Calculated properties

SnGeSiN4 (Pm) by DFT (PBE) → unit cell dimension a 8.203 Å, length of lattice vector b 3.146 Å, length of lattice vector c 8.267 Å, ρ 4.909 g cm⁻³, average nearest-neighbor distance 1.826 Å, conventional unit cell angle β 119.2 °
NaMgF3 (Pnma), +4.5% uniaxial strain along [100] by DFT (PBEsol) → unit cell dimension a 5.742 Å, length of lattice vector b 7.593 Å, length of lattice vector c 5.269 Å, ρ 3.016 g cm⁻³, average nearest-neighbor distance 2.046 Å, shortest bond length from Na to its first coordination sphere 2.281 Å; vs experiment: NaMgF3 (Pnma): a = 5.483, b = 7.647, c = 5.342 Å (175 K, diffraction, on the paper's own axes); unstrained NaMgF3 (neighborite, Pnma): density 3.03 g/cm³
NbTaO4 (#14) by DFT (PBEsol) → unit cell dimension a 5.713 Å, length of lattice vector b 4.927 Å, length of lattice vector c 5.712 Å, ρ 8.012 g cm⁻³, average nearest-neighbor distance 2.011 Å, conventional unit cell angle β 119.4 °
Al3B5N8 (#156) by PBE+D3(BJ) → unit cell dimension a 2.626 Å, length of lattice vector c 26.60 Å, ρ 2.583 g cm⁻³, average nearest-neighbor distance 1.632 Å
Ru2Y2GeSi (#31) by DFT (PBE) → unit cell dimension a 4.364 Å, length of lattice vector b 7.035 Å, length of lattice vector c 7.214 Å, ρ 7.207 g cm⁻³, average nearest-neighbor distance 2.640 Å, shortest bond length from Ge to its first coordination sphere 2.539 Å
CoIrGe (#194), 12 GPa by DFT (PBEsol) → unit cell dimension a 3.983 Å, length of lattice vector c 5.286 Å, ρ 14.81 g cm⁻³, average nearest-neighbor distance 2.414 Å, shortest bond length from Co to its first coordination sphere 2.300 Å, maximum distance from Co to its first-shell neighbors 2.300 Å
MoWCSi (#156) by DFT (PBEsol) → unit cell dimension a 2.963 Å, length of lattice vector c 6.508 Å, ρ 10.73 g cm⁻³, average nearest-neighbor distance 2.279 Å
Ni3Cr4YO12 (#204) by PBE+U → unit cell dimension a 7.399 Å
Mg2GeSiN4 (#7), +0.75% [100] uniaxial strain by DFT-LDA → unit cell dimension a 5.087 Å, length of lattice vector b 5.347 Å, length of lattice vector c 8.223 Å, ρ 3.873 g cm⁻³, average nearest-neighbor distance 1.834 Å, shortest bond length from N to its first coordination sphere 1.738 Å
HfZr5N6 (P-6m2) by DFT (PBEsol) → unit cell dimension a 3.156 Å, length of lattice vector c 16.30 Å, ρ 8.489 g cm⁻³, average nearest-neighbor distance 2.269 Å, shortest bond length from Zr to its first coordination sphere 2.272 Å, maximum distance from Zr to its first-shell neighbors 2.283 Å
Ta2LuYO8 (#3), (010) in-plane biaxial strain of +1.2% by r2SCAN meta-GGA → unit cell dimension a 5.155 Å, length of lattice vector b 5.379 Å, length of lattice vector c 5.345 Å, ρ 8.496 g cm⁻³, average nearest-neighbor distance 1.984 Å, shortest bond length from Ta to its first coordination sphere 1.876 Å
PtVTe4 (#12) by PBE+D3(BJ) → unit cell dimension a 13.05 Å, length of lattice vector b 3.809 Å, length of lattice vector c 6.865 Å, ρ 8.528 g cm⁻³, average nearest-neighbor distance 2.694 Å, conventional unit cell angle β 120.3 °